DFT results

Compound	Space group	System	Functional	Remark	Conduction band minimum below the vacuum level [eV]	lab value
Ca3BN3	P4/mmm	(110) slab, t_film = 12.6 Å	HSE06@PBE	-	1.78	-
Ge3Si	Imm2	(010) slab, slab thickness 6.5 Å, H-passivated	r2SCAN+D3(BJ)	-	3.51	-
ZrSeS2	-	V substituting for Zr (next to 4 S and 4 Se) in a sheet, 1 in 8	PBEsol	doubtful	4.84	-
Ti3Se4	P63/m	(0001) slab, t_film = 5.3 Å	LDA	-	4.54	-
AlBN2	P3m1	(11-20) slab, t_film = 7.1 Å	LDA	-	2.81	-
In3PAsSb	P3m1	(11-20) slab, t_film = 4.4 Å	PBE+D3	-	3.46	-
In2Ga3As4Sb	Cm	(010) slab, t_film = 6.3 Å	PBEsol	-	4.70	-
zinc-blende GaP	F-43m	(110) surface, 11.7 Å film	r²SCAN	-	4.14	electron affinity = 3.74 eV ((110) face, photoemission ionisation energy less the band gap)
Hf3S4Se2	Cm	isolated sheet, 1-layer slab	PBEsol	-	5.14	-
SrHfO3	Pnma	(100) slab, t_film = 8.7 Å	r2SCAN+D3(BJ)-ATM	-	1.95	-
chalcopyrite CdGeAs2	I-42d	(110) slab, t_film = 4.2 Å	r²SCAN	-	4.40	-
LiGaS2	-	slab cut parallel to the (11-20) plane, slab thickness of about 8 Å, indexed in the ordered cell, S atoms nearest the surface replaced with Se	PBEsol	-	4.06	-
WMo3O12	Amm2	sheet, 1 layer	HSE06	doubtful	7.94	-
sinoite (Si2N2O)	-	(010) slab, t_film = 5.5 Å	HSE06@PBE	-	3.15	-
Sn2SSe	P21/m	isolated sheet, 2L	HSE06@PBE	-	3.44	-
moganite (SiO2)	-	(001) slab, t_film = 13.7 Å	r²SCAN	-	4.38	SiO2 (amorphous): electron affinity = 0.9 eV (298 K)
K2PdC2	P-3m1	(11-20) surface, 10.4 Å film	LDA	-	1.56	-
AlB2N3	I-4m2	(100) slab, t_film = 8.1 Å	HSE06@PBE	-	3.58	-
Al2TeSe	R3m	isolated sheet, 3L	PBE+D3(BJ)	doubtful	3.68	-
ferroelectric LiNbO3	R3c	(11-20) slab, t_film = 5.1 Å	optB88-vdW	-	2.98	LiNbO3 (R3c): electron affinity = 1.5 eV
ZrSe3	P21/m	isolated sheet, 1-layer slab	r2SCAN+rVV10	-	4.78	-
TlGaTe2	I4/mcm	(101) slab, t_film = 10.5 Å	HSE06@PBE	-	3.97	-
BiPO4	Cmcm	(001) slab, t_film = 10.8 Å	r²SCAN	-	3.14	-
rock-salt PbSe	Fm-3m	(110) slab, t_film = 19.2 Å	r²SCAN	-	4.10	PbSe (Fm-3m): electron affinity = 4.2 eV